Benchmark for Li2Se (Fm-3m)

Volume: calculated: DFT (LDA) 16.75 Å³/atom; PET-OMat-S (machine-learned potential) 18 Å³/atom; PW91 18.44 Å³/atom | lab: 18.05 Å³/atom (diffraction)